Computed values

With r²SCAN, we obtain for tetragonal BiPd$_{12}$Y$_3$ (P4/mmm) a total magnetic moment per atom of 0.00 μ_B/atom.
Calculations on cuprostibite (dicopper antimonide) with r²SCAN yield a formation enthalpy of 0.03 eV atom⁻¹. In experiments on it, the formation enthalpy is -12.6 kJ/mol, or -0.0435 eV/atom (γ).
Calculations on orthorhombic Be$_3$TeSe$_2$ (Imm2) with DD-r²SCANH with spin-orbit coupling yield a calculated electronic band gap of 3.09 eV.
With r²SCAN, we obtain for rhombohedral NbCe$_6$O$_{12}$ (R$\bar{3}$) a weighted surface energy γ̄ (Wulff shape) of 0.79 J m-2, a Wulff area fraction of the main facet family of 72 %, a flatness of the equilibrium crystal habit of 1.01, an elongation of the equilibrium morphology of 1, a sphericity of the equilibrium crystal shape of 0.85 and an E$_f$ of a 5 nm nanoparticle of -3.534 eV atom⁻¹.
With r²SCAN, we obtain for a (116) slab of tetragonal ZrSiSb (I4/mmm) a surface energy γ of 1.09 J m-2.
Calculations on claudetite II (diarsenic trioxide) (P2$_1$/c) (NSP calculation) with r²SCAN yield a formation enthalpy of -1.26 eV atom⁻¹. Experimentally, As2O3 (P21/c) has a formation enthalpy of -654.7 kJ/mol (298.15 K, critical compilation of thermochemical measurements).
With r²SCAN+rVV10, we obtain for monoclinic Ta$_4$MnAg$_5$Cs$_{10}$Te$_{20}$ (C2/c) a cell volume per atom of 39.8 Å³ per atom.
Calculations on Ag3Ga2Te5 (C2) with r²SCAN yield a cell volume per atom of 30.7 Å³ per atom.
With r²SCAN+rVV10, we obtain for orthorhombic CaSi$_2$O$_5$ (Pnma) a bulk modulus of 65 GPa. Experimentally, CaSi2O5 (titanite A2/a, C2/c) has a bulk modulus of 178.2 GPa (isothermal, A2/a phase stable above about 0.2 GPa, K' fixed at 4, high-pressure X-ray diffraction).
With r²SCAN, we obtain for Sn3SiO4(PO4)2 (P1) a bulk modulus of 56 GPa.
With r²SCAN, we obtain for triclinic Ga$_3$FeZn$_8$O$_9$N$_3$ (P1) a cell volume per atom of 11.8 Å³ per atom.
Calculations on orthorhombic Th$_3$AsSe$_2$ (Immm) with r²SCAN yield a formation enthalpy of -1.70 eV atom⁻¹.
With r²SCAN+U, we obtain for NiIn5V6O24 (P-1) a mass per unit volume of 4.64 g/cc and an energy relative to competing phases of 30 meV atom⁻¹.
With r²SCAN+rVV10, we obtain for the (110) surface of KWO3 (Pm-3m) a surface energy γ of 1.67 J m-2.
Calculations on rhombohedral Zr$_2$ScCsN$_4$ (R$\bar{3}$m) with r²SCAN yield a calculated electronic band gap of 1.26 eV.
With r²SCAN, we obtain for orthorhombic CdTi$_8$B$_{14}$Sb (Pmn2$_1$) an elongation of the equilibrium morphology of 1.05, a flatness of the equilibrium crystal habit of 6.33, a Wulff area fraction of the main facet family of 75 %, a weighted surface energy γ̄ (Wulff shape) of 1.09 J m-2, an E$_f$ of a 5 nm nanoparticle of -0.848 eV atom⁻¹ and a sphericity of the equilibrium crystal shape of 0.55.
With r²SCAN, we obtain for monoclinic YNdB$_2$N$_4$ (C2) a cell volume per atom of 11.7 Å³ per atom.
Calculations on orthorhombic Mn$_5$Ge$_2$Si (Cmcm) with r²SCAN yield a shear modulus of elasticity of 72 GPa and a Young's modulus of 182 GPa.
With PBEsol, we obtain for trigonal Fe$_2$YSi$_3$ (P$\bar{3}$m1) a bulk modulus of 149 GPa.
Calculations on trigonal WTeSe (P31c) with rev-vdW-DF2 yield a formation enthalpy of -0.26 eV atom⁻¹.
Calculations on a (11$\bar{2}$1) slab of trigonal Al$_3$ScTe$_6$ (P$\bar{3}$1c) with r²SCAN+rVV10 yield a surface energy γ of 0.42 J m-2.
Calculations on ThZr2N4 (Cmcm) with the study of doping limits (r²SCAN, against HSE06's band edges) yield an n-type doping limit (E$_{CBM}$ − E$_F$) of -1.51 eV.
With HSE06, we obtain for orthorhombic Pd$_3$Cs$_2$Se$_4$ (Fmmm) a calculated minimum direct band gap of 2.14 eV and a calculated fundamental gap including spin–orbit effects of 1.82 eV.
With r²SCAN, we obtain for a (111) slab of L12 Ga$_3$Ho an E$_{vac}$ − E$_F$ of 4.08 eV.